First-principles data

Calculations on monoclinic GaCr3Na2O8 (space group C2/c, #15) with DFT (r2SCAN) yield a net magnetization of 0.5 μ_B/atom.

Calculations on cubic AlMn2Nb (space group Fm-3m, #225) (lattice fixed to that of VMn2Al) with DFT-PBE yield a net magnetization of 0.5 μ_B/atom.

Calculations on triclinic Mn3CrLiO8 (space group P-1, #2) with DFT-PBE yield a net magnetization of 0.0 μ_B/atom.

Calculations on hexagonal AgIr (space group P-6m2, #187) (lattice fixed to that of CoAg) with RPBE yield a net magnetization of 0.0 μ_B/atom.

With PBE+D3(BJ), we obtain for monoclinic nickel phosphorus trisulfide (space group C2/m, #12) a net magnetization of 0.0 μ_B/atom.

Calculations on tetragonal Pb3Eu (space group P4/mmm, #123) with DFT (LDA) yield a net magnetization of 0.0 μ_B/atom.

With PBE+U, we obtain for tetragonal Fe2Mg2SiO7 (space group P-42_1m, #113) a net magnetization of 0.0 μ_B/atom.

With DFT (r2SCAN), we obtain for tetragonal barium iron niobate (space group P4/mmm, #123) (starting from the P4/mmm structure) (remark: not the ground state) a net magnetization of 0.5 μ_B/atom.

With DFT-PBE, we obtain for tetragonal Fe7MnN2 (space group P4/mmm, #123) a net magnetization of 2.0 μ_B/atom.

With DFT-PBEsol, we obtain for tetragonal VTiO4 (space group I-4m2, #119) (+2.4% (110) biaxial strain) a net magnetization of 0.2 μ_B/atom.

With PBE+U, we obtain for monoclinic Cr2RbCsF10 (space group P2_1, #4) a net magnetization of 0.3 μ_B/atom.

With MS2, we obtain for orthorhombic Cu2TiCo (space group Pmmm, #47) (lattice fixed to that of CoNiCu2) a net magnetization of 0.2 μ_B/atom.

Calculations on antifluorite potassium hexachlororhenate (space group Fm-3m, #225) with DFT-PBE (remark: not the ground state) yield a net magnetization of 0.3 μ_B/atom.

With DFT-PBE, we obtain for hexagonal CoMnP (space group P-62m, #189) a net magnetization of 1.0 μ_B/atom. Experimentally, CoMnP (Pnma) has a saturation moment per atom of 1 μB (approximate).

With DFT-PBE, we obtain for PdNi (space group R-3m) (-1.5% uniaxial strain along [11-20], other dimensions held) a net magnetization of 0.5 μ_B/atom.

Calculations on La2Mn2O3Se2 (space group I4/mmm) with MS2 yield a net magnetization of 0.0 μ_B/atom.

Calculations on rhombohedral CrNaK3Cl6 (space group R-3m, #166) (P = 4 GPa) with DFT (r2SCAN) yield a net magnetization of 0.4 μ_B/atom.

With DFT-PBE, we obtain for CrMnP2 (space group P-3m1) a net magnetization of 0.3 μ_B/atom.

With DFT-PBE, we obtain for FeCoPtNi (space group Pmmm) a net magnetization of 1.4 μ_B/atom. When FeCoPtNi (alloy, Fm-3m) is measured, the saturation moment per atom is 1.452 μB (50 K, isothermal magnetization).

With PBE+U, we obtain for LaMnSO6 (space group C2/c) a net magnetization of 0.4 μ_B/atom.

Calculations on orthorhombic VZr11O24 (space group Pmm2, #25) with DFT-PBE yield a net magnetization of 0.0 μ_B/atom.

With DFT-PBEsol, we obtain for hexagonal manganese diboride (space group P6/mmm, #191) (+0.75% (0001) biaxial strain) a net magnetization of 0.0 μ_B/atom. Measurements on unstrained MnB2 (AlB2 type, P6/mmm) find a saturation moment per atom of 0.0633 μB.

With LAK, we obtain for tetragonal SnRuSr2O6 (space group P4/mcc, #124) a net magnetization of 0.2 μ_B/atom.

Calculations on tetragonal Al8NiCuTi2 (space group P4/mmm, #123) with DFT-PBEsol yield a net magnetization of 0.1 μ_B/atom.